[SevenNet-0 (machine-learned potential)] NiAgIn4 (I422), (100) surface, 10.2 Å film: γ_surf = 0.40 J m-2
[rev-vdW-DF2] CoNiAsI (P3m1), 2D sheet, 4 monolayers: nearest-neighbor distance averaged over all atoms = 2.334 Å, out-of-plane distance between the outermost atoms = 23.16 Å, average layer-to-layer distance = 6.573 Å
[GGA-PBE] AuCuSn2 (P-3m1): electronic density of states near the Fermi level (within about 0.2 eV) = 0.340 states/eV per atom, mean Fermi velocity ⟨vF⟩ = 11.04 10⁵ m/s, isotropic shear modulus μ (Hill approximation) = 26.43 GPa, Hill Young's modulus EH = 71.07 GPa, elastic stiffness constant C11 = 101.8 GPa, elastic stiffness constant C12 = 67.78 GPa
[EAM (force field)] FeCu4Al5 (C2/m) (remark: doubtful: it relaxed to a cell whose proportions differ from the given one's by over 8%): mean atomic volume = 15.3 Å³/atom
[r²SCAN+D3(BJ)] TiMo2TaS8 (Pmm2), substitutional P on the S site (P(S)) (next to 1 Mo and 2 Ti), 1-in-32 replacement: lattice parameter a = 3.262 Å, cell length b = 12.10 Å, lattice constant c = 5.688 Å, doped-site bond distance d_avg, averaged over the 3 nearest neighbours = 2.320 Å, relative variation of the volume per atom = 0.819 %
[SevenNet-l3i5 (machine-learned potential)] TiVGe4 (F222), (110) surface, 8.5 Å slab: γ_surf = 1.28 J m-2
[vdW-DF-C09] CdI2-type platinum(IV) selenide: mean atomic volume = 20.9 Å³/atom [measured: volume = 20.18 Å³/atom (diffraction)]
[PW91] wurtzite beryllia, (11-20) surface, 8.1 Å slab (remark: doubtful: it includes the strain energy of another functional's geometry): γ_surf = 1.41 J m-2
[r²SCAN] WS2 (P63/mmc): calculated band gap Eg = 1.00 eV [measured: band gap = 1.4 eV (bulk, indirect)]
[r²SCAN+rVV10] KBe2BO3F2 (R32), neutral vacant B site (Va(B)), periodic cell with 36 atoms: total spin moment ms of the cell = 3 μ_B, maximum site-projected spin moment = 0.798 μ_B
[PBE+D3] CuSnO2, 2D sheet (remark: doubtful: it includes the strain energy of another functional's geometry): mixing energy relative to isostructural SnO and CuO sheets = -6.311 meV/atom
[GGA-PBE] RuIr (P-6m2), (11-20) surface, 5.4 Å slab: electronic density of states near the Fermi level (within about 0.2 eV) = 1.608 states/eV per atom
[PET-OMat-S (machine-learned potential)] TaNbC (P3m1): formation energy per atom = -0.57 eV atom⁻¹
[LDA] orthorhombic manganese monophosphide: electronic density of states near the Fermi level (within about 0.2 eV) = 0.630 states/eV per atom, DOS spin polarization near EF = -31.51 %, maximum site-projected spin moment = 1.307 μ_B [measured: ordered moment = 1.29 μB (for Mn)]
[GGA-PBE] Sr2MgB2S6 (C2/m), neutral S vacancy (3-fold site), 33-atom cell, from the pure elements (remark: doubtful: it includes the strain energy of another functional's geometry): energy of formation = 3.46 eV
[GGA-PBE] InCu3O2 (R-3m), substitutional F on the O site (F(O)), 1-in-8 replacement (remark: doubtful: it includes the strain energy of another functional's geometry): substitution energy = -0.52 eV